When Na2WO4 (Fd-3m) is measured, the volume is 13.59 Å³/atom (298 K, diffraction). MACE-MPA-0 (machine-learned potential) gives cubic Na2WO4 an average volume per atom of 14.3 Å^3/atom.

PBE+U predicts that Cs1 F5 Fe1 Ni1 (Imma) has an average volume per atom of 16.8 Å^3/atom.

SevenNet-l3i5 (machine-learned potential) gives Cr1 S2 (Fd-3m) (R-3m starting geometry) (remark: doubtful: it includes the strain energy of another functional's geometry) a formation energy per atom of -0.54 eV/atom.

As measured, unstrained Al1 La1 O3 (Pm-3m) has a volume of 11.11 Å³/atom (diffraction). MACE-MPA-0+D3(BJ) (machine-learned potential) gives Al1 La1 O3 (Imma) (uniaxial strain ∥ [001]: +1%) an average volume per atom of 11.0 Å^3/atom.

As measured, As1 Ga1 (zincblende, F-43m) has a density of 5.32 g/cm³ (300 K). PBEsol predicts that As1 Ga1 (P63/mmc) has a density ρ of 6.325 g cm⁻³, an average nearest-neighbour interatomic distance of 2.669 Å, an a-axis length of 3.715 Å, a unit cell dimension c of 6.355 Å and a minimum distance from Ga to any other atom of 2.669 Å.

LDA gives O12 Re3 W1 (Pmm2) (uniaxial strain ∥ [100]: +0.8%) (remark: doubtful) a density of states within about 0.4 eV of the Fermi energy of 0.355 states/eV per atom.

PBE gives N2 Nb1 O1 Sc1 (Cmmm) (uniaxially strained by +2% along [010], zero transverse strain) an E_strained − E_unstrained of 4.554 meV/atom and an applied uniaxial stress (σ > 0 for tension) of 4.653 GPa.

r2SCAN predicts that Ge2Si3 (R-3m) has a harmonic average of the effective mass of holes over crystal directions of 0.173 mₑ.

PBE+D3(BJ) gives Cl1 P1 Zr1 (P3m1) ((0001) biaxial strain, ε = +1.6%) a lowest zone-center optical phonon frequency (negative if imaginary) of 129.6 cm-1, an average high-frequency dielectric constant of 9.586 and a zero-frequency electronic refractive index (directional average) of 3.096.

LDA gives Ca1 Ge1 Mg5 O2 Sn1 (Amm2) a formation energy per atom of -1.31 eV/atom.

PBE0@PBE gives Ba1 O6 Sr1 Zr2 (P4/mmm) (in the SrPbZr2O6 lattice) a calculated direct gap Eg,dir of 6.140 eV.

When CuScO2 (R-3m) is measured, the optical gap is 3.88 eV (3-layer polytype, powder, UV-vis absorption spectra). AM05 gives delafossite CuScO2 (R-3m) a calculated direct gap Eg,dir of 2.319 eV.

PBE predicts that B2 NbRu (Pm-3m) has a density of states within about 0.2 eV of the Fermi energy of 1.629 states/eV per atom and an average band velocity magnitude at EF of 3.149 10⁵ m/s.

r2SCAN predicts that Ca1 Ga2 (P63/mmc) has a density of states within about 0.4 eV of the Fermi energy of 0.118 states/eV per atom.

LDA gives Br1 Cr1 S1 (Pmmn) (uniaxial strain ∥ [001]: -1.6%) an average volume per atom of 20.6 Å^3/atom.

SCAN predicts that Au1 Ga1 Sn1 (I4mm) has a density of states within about 0.2 eV of the Fermi energy of 0.413 states/eV per atom and an average band velocity magnitude at EF of 11.33 10⁵ m/s.